Calculations on half-Heusler ZrPdGe (F-43m) with hybrid DFT (HSE06) yield a calculated smallest direct gap of 1.70 eV, a calculated density of 7.85 g/cm3 and an E_hull (compound itself excluded from the hull) of 120 meV/atom.

With hybrid DFT (HSE06), we obtain for Zn2Si2AsP3 (C2, No. 5) a calculated smallest direct gap of 1.90 eV.

With hybrid DFT (HSE06), we obtain for InGaSeS2 (Cmc2_1, No. 36) a calculated smallest direct gap of 2.54 eV and a calculated electronic band gap E_g with SOC included of 2.37 eV.

Calculations on ordered Sr0.5Ca0.5O (R-3m, No. 166) (no spin) with r2SCAN+rVV10 yield a calculated smallest direct gap of 4.07 eV.

With hybrid DFT (HSE06), we obtain for HgZnSe2 (R3m) a calculated smallest direct gap of 0.76 eV.

Calculations on CuHg2AlS4 (I-42m, No. 121) with hybrid DFT (HSE06) yield a calculated smallest direct gap of 1.41 eV and a calculated electronic band gap E_g with SOC included of 1.39 eV.

With hybrid DFT (HSE06), we obtain for Mg4TeSe3 (R-3m) a calculated smallest direct gap of 2.10 eV.

Calculations on Ba3Sb2O6 (P-1) with DFT (r2SCAN) yield a calculated smallest direct gap of 3.22 eV.

With DFT (r2SCAN), we obtain for CdAs2 (I4122) a calculated smallest direct gap of 1.18 eV.

Calculations on RbYMnWO6 (P2_1, No. 4) with r2SCAN+U yield a calculated smallest direct gap of 2.69 eV.

With hybrid DFT (HSE06), we obtain for KGa3 (I-4m2) a calculated smallest direct gap of 0.68 eV and a calculated electronic band gap E_g with SOC included of 0.53 eV.

Calculations on ceria (cerium(IV) oxide) with hybrid DFT (HSE06) yield a calculated smallest direct gap of 3.67 eV. In experiments on it, the smallest direct gap is 3.27 eV (cubic fluorite, powder, UV-vis absorption).

Calculations on LaBi3Te6 (P2_1/m, No. 11) with hybrid DFT (HSE06) yield a calculated smallest direct gap of 1.13 eV.

Calculations on Ba4Mg(CN2)4F2 (I-4, No. 82) with hybrid DFT (HSE06) yield a calculated smallest direct gap of 5.00 eV.

Calculations on Ba2BiNbO6 (R-3) with r2SCAN+rVV10 yield a calculated smallest direct gap of 2.41 eV. In experiments on Ba2BiNbO6 (double perovskite, R-3), the smallest direct gap is 3.24 eV (film, UV-vis transmission and reflection).

With hybrid DFT (HSE06), we obtain for cobalt dititanate (Cmcm, No. 63) a calculated smallest direct gap of 3.27 eV, a calculated density of 4.29 g/cm3 and an E_hull (compound itself excluded from the hull) of -12 meV/atom.

With hybrid DFT (HSE06), we obtain for ordered InAs0.25P0.75 (Amm2, No. 38) a calculated smallest direct gap of 1.04 eV.

Calculations on kesterite Ag2ZnGeS4 (I-4) with hybrid DFT (HSE06) yield a calculated smallest direct gap of 2.16 eV. When Ag2ZnGeS4 (tetragonal, I-42m) is measured, the band gap is 2.5 eV.

With hybrid DFT (HSE06), we obtain for Rb2LiScF6 (Fm-3m, No. 225) a calculated smallest direct gap of 9.39 eV.

With hybrid DFT (HSE06), we obtain for yttrium platinum antimonide (F-43m, No. 216) a calculated smallest direct gap of 0.79 eV and a calculated electronic band gap E_g with SOC included of 0.57 eV. Measurements on it find a band gap of 0.16 eV (high-temperature resistivity).

Calculations on 1T-ZrSe2 (P-3m1) with r2SCAN+rVV10 yield a calculated smallest direct gap of 1.34 eV. Experimentally, it has a smallest direct gap of 1.61 eV.

With hybrid DFT (HSE06), we obtain for RbSrCl3 (R-3, No. 148) a calculated smallest direct gap of 6.60 eV.

With hybrid DFT (HSE06), we obtain for SrWN3 (P2_1/c, No. 14) a calculated smallest direct gap of 2.43 eV.

Calculations on rock-salt strontium polonide with hybrid DFT (HSE06) yield a calculated smallest direct gap of 2.33 eV.